Calculated properties

Q: What does DFT (PBEsol) give for ordered Mg0.125Zn0.875O [Amm2, orthorhombic]?
A: The heat of formation is -1.61 eV per atom.

Task: estimate the DFT (PBEsol) result for In7P5As2 [C2, monoclinic] (C2 order with 43% unlike pairs).
Answer: relative energy taking the C2 atomic ordering with 48% unlike-species pairs as zero -0.148 meV atom⁻¹

Q: What does AM05 give for PtNiGeSi [Pm, monoclinic] (-1.2% biaxial strain in the (001) plane)?
A: The near-Fermi-level density of states (DOS, window half-width ≈ 0.2 eV) is 0.375 states/eV per atom.

Task: estimate the TPSS result for Sn4Ge9Si3 [Cm] (-1% biaxial strain in the (100) plane).
Answer: energy relative to the unstrained structure 2.145 meV atom⁻¹ and mean biaxial stress (tension positive) -1.355 GPa

Task: estimate the DFT (LDA) result for monoclinic Cu6Sn5 (+1.5% biaxial strain in the (001) plane).
Answer: near-Fermi-level density of states (DOS, window half-width ≈ 0.4 eV) 0.324 states/eV per atom, energy relative to the unstrained structure 4.277 meV atom⁻¹ and mean biaxial stress (tension positive) 2.645 GPa

Q: What does DFT (PBEsol) give for TiPtSi [Pnma, orthorhombic]?
A: The cell parameter a is 6.299 Å, the b is 3.780 Å, the lattice parameter c is 7.327 Å, the crystallographic density D_x is 10.32 g/cc, the avg. NN distance r_NN is 2.462 Å and the minimum first-shell coordination distance d_min of Pt is 2.381 Å.
In experiments on it, a = 6.335, b = 3.801, c = 7.336 Å (powder XRD, on the paper's own axes).

Task: estimate the TPSS result for Ba2TiSnO6 [Fm-3m, cubic] (remark: doubtful: it includes the strain energy of another functional's geometry).
Answer: heat of formation -2.76 eV per atom

Q: What does DFT (PBE) give for anatase-type zirconium dioxide?
A: The wavenumber of the lowest-lying optical phonon at the Brillouin zone centre (negative if imaginary) is 132.8 1/cm and the average ε_∞ is 4.437.
When ZrO2 (phase not stated) is measured, the electronic permittivity is 4.8 (refractive index squared).